Computed values

compound, space group, case, method, remark, result, experiment
Rb2Te5, P212121, -, r²SCAN+rVV10, -, volume 38.5 Å³/atom, -
Cu4TiSe4, "R3m, #160", "temperature: 900, bands: hse06, carriers: electrons, doping: 19", perturbation theory (r²SCAN), -, "electronic permittivity, as AMSET was given it 10.5", -
BeI2, "Ibam, #72", temperature: 300, r²SCAN+rVV10, -, lattice thermal conductivity along c at 300 K by the Boltzmann equation in r2SCAN 3.41 W/(m K), -
In2SiO5, "Pnnm, #58", -, DFT-HSE06, -, theoretical least direct gap 4.03 eV; theoretical band gap with spin-orbit coupling 3.88 eV; density 4.90 g/cm³; energy above competing phases 52 meV/atom, -
NaCuSeF, P4/nmm, -, r²SCAN+rVV10, -, volume 17.0 Å³/atom, -
ordered Ge0.75Si0.25S2, "C2, #5", carriers: holes, DFT-HSE06, or more, "hole mass in HSE06, in the heaviest direction 50 mₑ", -
In7B6Se6, R-3, (10-11) surface, DFT-r2SCAN, -, surface energy 0.08 J/m2, -
ZrSnO4, "P2/c, #13", -, DFT-r2SCAN, -, energy of formation -2.77 eV/atom, -
TlTe, "Fm-3m, #225", -, DFT-r2SCAN, -, energy of formation -0.22 eV/atom, "TlTe (I4/mcm): formation enthalpy = -45 kJ/mol (at 298 K, by electromotive force measurements)"
MoTeSe, "Pnma, #62", -, G0W0 with spin-orbit coupling, -, theoretical band gap 1.30 eV, -
Ta3S4, "P63/m, #176", -, vdW-DF3-opt2, -, volume 18.9 Å³/atom, -
Nb3Mo4, R-3m, (10-11) surface, DFT-r2SCAN, -, surface energy 3.12 J/m2, -
Co4Ge3Sb6Te3, R-3, "(10-11) surface, no spin", DFT-r2SCAN, may be polar, surface energy 0.82 J/m2, -
Ti2VC3 (10-11) surface, "P63/mmc, #194", -, DFT-PBEsol, -, surface energy 2.67 J/m2, -
ThHfV2O9, "Cmc21, #36", -, r²SCAN+U, -, net moment 0.00 μB/atom, -
β-Nb2C, -, -, DFT-r2SCAN, -, shear modulus 126 GPa; Young's modulus 323 GPa, -